Computed values

Q: What does AMSET without the carriers' screening of phonons (r2SCAN's bands fitted to HSE06's, with spin-orbit coupling) give for BiSb<sub>3</sub>Te<sub>6</sub> (space group C2/m, monoclinic)?
A: The AMSET thermopower at 600 K for 10¹⁹ cm⁻³ hole doping is 211 μV/K, the polar optical phonon scattering rate of holes in the pure crystal at 600 K is 59.2 per ps, the Fröhlich scattering fraction for holes in the impurity-free crystal at 600 K is 76 % and the AMSET electrical conductivity at 600 K for a hole concentration of 10¹⁹ cm⁻³ is 234 S/cm.

Task: estimate the r²SCAN result for Zn<sub>8</sub>(NH<sub>2</sub>)<sub>8</sub>ClF<sub>7</sub> (space group P1, triclinic).
Answer: hydrostatic piezoelectric charge coefficient 18.3 pC/N, largest shear component of the piezoelectric tensor d<sub>ij</sub> 39.8 pC/N and largest squared coupling factor of the thickness-shear mode 15.5 %

Task: estimate the r2SCAN+rVV10 result for SrO<sub>2</sub> (space group C2/c, monoclinic).
Answer: cell volume per atom 14.6 Å³ per atom
Measurements on SrO2 (I4/mmm) find a volume of 13.76 Å³/atom (diffraction).

Task: estimate the r²SCAN result for TlAgGeTe<sub>3</sub> (space group Cmcm, orthorhombic) (non-spin-polarized).
Answer: cell volume per atom 27.9 Å³ per atom

Task: estimate the r²SCAN result for beta-YF<sub>3</sub>(010) surface.
Answer: surface energy γ 0.65 J/m2

Q: What does r2SCAN, Reuss's bound at 300 K give for CaPt<sub>3</sub>O<sub>6</sub> (space group Immm, orthorhombic)?
A: The B<sub>R</sub> (300 K, r2SCAN) is 191.5 GPa.

Task: estimate the r2SCAN+rVV10 result for ordered In<sub>0.25</sub>Ga<sub>0.75</sub>Se (space group Pnma, orthorhombic).
Answer: calculated density 5.21 g/cm³, formation energy ΔE<sub>cp</sub> relative to the most competing phases 22 meV per atom and energy of cohesion 3.47 eV/atom

Q: What does HSE06 give for ScTi(BO<sub>3</sub>)<sub>2</sub> (space group P-1, triclinic)?
A: The net magnetic moment μ is 0.00 μ_B/atom.

Q: What does r²SCAN give for pyrite-type MgSe<sub>2</sub> (space group Pa-3, cubic) (temperature: 300)?
A: The lattice contribution to the thermal conductivity at 300 K, maximized over direction (Boltzmann equation, r2SCAN functional) is 6.36 W/(m·K), the mean κ<sub>lat</sub> at 300 K with no phonon–isotope scattering (r2SCAN phonon BTE) is 6.78 W/(m·K), the Γ<sub>4ph</sub>/Γ<sub>total</sub> of heat-carrying phonons at 300 K (r2SCAN, BTE) is 8.9 %, the r2SCAN BTE mean free path Λ<sub>50</sub> at 50% thermal conductivity accumulation at 300 K is 37.9 nm, the a-axis lattice thermal conductivity at 300 K (r2SCAN, phonon BTE) is 6.36 W/(m·K) and the lattice thermal conductivity along the b axis at 300 K (BTE, r2SCAN) is 6.36 W/(m·K).

Q: What does r2SCANh give for baddeleyite-type TaON (remark: without LO-TO splitting)?
A: The highest Γ-point phonon frequency is 860 cm^-1.
Experimentally, it has a highest zone-centre phonon of 835 cm⁻¹ (powder, Raman at ambient conditions).

Task: estimate the r²SCAN result for Mn<sub>2</sub>NiAl<sub>2</sub>B<sub>2</sub> (space group Cmmm, orthorhombic).
Answer: bulk modulus B<sub>0</sub> 140 GPa

Task: estimate the Slack's formula on r2SCAN's elastic constants result for TiGeO<sub>4</sub> (space group I-4m2, tetragonal).
Answer: κ<sub>lat</sub> at 300 K from Slack's equation 11.5 W/(m·K)

Q: What does r²SCAN give for Hg<sub>3</sub>V<sub>2</sub>O<sub>6</sub> (space group P-1, triclinic)?
A: The bulk modulus B<sub>0</sub> is 46 GPa.

Q: What does r2SCAN+rVV10 give for CuCdBS3 (space group Cc)?
A: The net magnetic moment μ is 0.00 μ_B/atom.

Q: What does DD-r2SCANH with spin-orbit coupling give for CaTa2O6 (space group P42/mnm)?
A: The excess of the smallest direct bandgap over the fundamental bandgap at the DD-r2SCANH level is 0.00 eV.

Q: What does r2SCAN+U give for LaGdCuO<sub>4</sub> (space group Pbcm, orthorhombic)?
A: The bulk modulus B<sub>0</sub> is 139 GPa.